Computed values

| formula | space group | functional | result | expt. |
|---|---|---|---|---|
| KInO2 | R-3m | DFT (r2SCAN) | G-modulus 54 GPa; elastic modulus 139 GPa | - |
| CsRbH2 | No. 166 | r2SCAN+rVV10 | crystal density 3.19 g/cm³; ΔE vs. competing phases 7 meV/atom; cohesive energy Ec 1.85 eV atom⁻¹ | - |
| 2H-WSeS | P63mc | hybrid DFT (HSE06) | theoretical VBM–CBM gap 1.67 eV | WSeS (P3m1): optical gap 1.84 eV (film, 1 layer, photoluminescence band centre) |
| Ba3UO6 | No. 148 | DFT (r2SCAN) | theoretical VBM–CBM gap 2.45 eV | - |
| Na2ZnCl4 | I-4 | r2SCANh | average volume per atom 29.3 Å^3/atom | - |
| KBeAs | No. 129 | DFT (r2SCAN) | average volume per atom 21.3 Å^3/atom | - |
| Y2Ni17 | P63/mmc | DFT (r2SCAN) | theoretical VBM–CBM gap 0.00 eV | - |
| TlBiF4 | No. 123 | DFT (r2SCAN) | bulk modulus B0 66 GPa | - |
| Rb2LiAuI6 | No. 139 | r2SCAN+rVV10 | formation energy per atom -0.93 eV atom⁻¹ | - |
| LuSe2 | P21/c | hybrid DFT (HSE06) | theoretical VBM–CBM gap 0.55 eV | - |
| Cs2RbKRu2O8 | No. 164 | DFT (r2SCAN) | crystal density 4.08 g/cm³; ΔE vs. competing phases 26 meV/atom; cohesive energy Ec 4.18 eV atom⁻¹ | - |
| ScRhPd8 | No. 38 | DFT (PBE) | highest magnetic moment on any atom 0.87 μB; saturation magnetic polarisation Js 0.00 T; absolute spin polarisation at the Fermi level 0.0 %; energy by which FM order is favored over the best competing order -4 meV per magnetic atom | - |
| Fe2GeO4 | Fd-3m | r2SCAN+U | formation energy per atom -1.72 eV atom⁻¹ | - |
| NbSeBr | R3m | r2SCAN+rVV10 | formation energy per atom -1.09 eV atom⁻¹ | - |
| ThIr3Si2 | No. 191 | DFT (r2SCAN) | average volume per atom 16.5 Å^3/atom | - |
| AlMoF6 | No. 12 | r2SCAN+U | formation energy per atom -3.21 eV atom⁻¹ | - |
| Na7Ge2SbO10 | No. 12 | DFT (r2SCAN) | average volume per atom 10.9 Å^3/atom | - |
| theta-Al2O3 | C2/m | DFT (r2SCAN) | crystal density 3.62 g/cm³; ΔE vs. competing phases 20 meV/atom; cohesive energy Ec 6.43 eV atom⁻¹ | density 3.56 g/cm³ (θ, 293 K); Al2O3 (α, R-3c): cohesive energy 3052 kJ/mol, or 6.326 eV per atom (0 K, from formation enthalpies) |
| strontium digermanide | No. 65 | DFT (r2SCAN) | average volume per atom 25.5 Å^3/atom | SrGe2 (P-3m1): volume 25.11 Å³/atom (diffraction) |
| Mn5Fe2O8 | No. 119 | r2SCAN+U | magnetization M 0.33 μB/atom | - |
| As3S6Br | No. 1 | r2SCAN+D4 | crystal density 2.93 g/cm³; ΔE vs. competing phases 111 meV/atom | - |
| Sc4Zr3O12 | R3 | DFT (PBE) | theoretical lowest direct bandgap 4.10 eV | - |
| La2Ni6Cu11 | R-3m | DFT (r2SCAN) | highest magnetic moment on any atom 0.13 μB; saturation magnetic polarisation Js 0.03 T; absolute spin polarisation at the Fermi level 4 %; energy by which FM order is favored over the best competing order 1 meV per magnetic atom | - |
| Cs4BaU3O12 | No. 166 | DFT (r2SCAN) | average volume per atom 18.7 Å^3/atom | - |
| Cu3MnO4 | No. 12 | r2SCAN+U | highest magnetic moment on any atom 2.79 μB; saturation magnetic polarisation Js 0.00 T; energy by which FM order is favored over the best competing order -41 meV per magnetic atom | - |
| RbNa2ScF6 | R3c | DFT (r2SCAN) | average volume per atom 15.0 Å^3/atom | - |
| KCrF3 | I4/mcm | hybrid DFT (HSE06) | theoretical lowest direct bandgap 3.49 eV | - |
| Ba2Pb(AsO4)2 | No. 166 | DFT (r2SCAN) | average volume per atom 15.4 Å^3/atom | - |
| nickel pyrovanadate | No. 2 | the learned potential PET-OMATPES, at its own relaxed structure and not DFT's | mean atomic volume of the MLFF-optimized structure 10.53 Å^3/atom; ML-potential energy of formation for structures optimised with the same potential -1.884 eV atom⁻¹; ΔE_MLIP vs. competing phases (all phases MLIP-relaxed) 88 meV/atom | Ni2V2O7 (P21/c): volume 11.33 Å³/atom (diffraction) |
| Sc2Pt4InAl | No. 123 | DFT (PBE) | formation energy per atom -1.01 eV atom⁻¹ | - |
| TlCu2O2 | No. 74 | DFT (r2SCAN) | crystal density 8.04 g/cm³; ΔE vs. competing phases -20 meV/atom; cohesive energy Ec 3.78 eV atom⁻¹ | - |
| CuNi3O4 | Cmmm | DFT (r2SCAN) | crystal density 6.88 g/cm³; ΔE vs. competing phases 39 meV/atom; cohesive energy Ec 4.68 eV atom⁻¹ | - |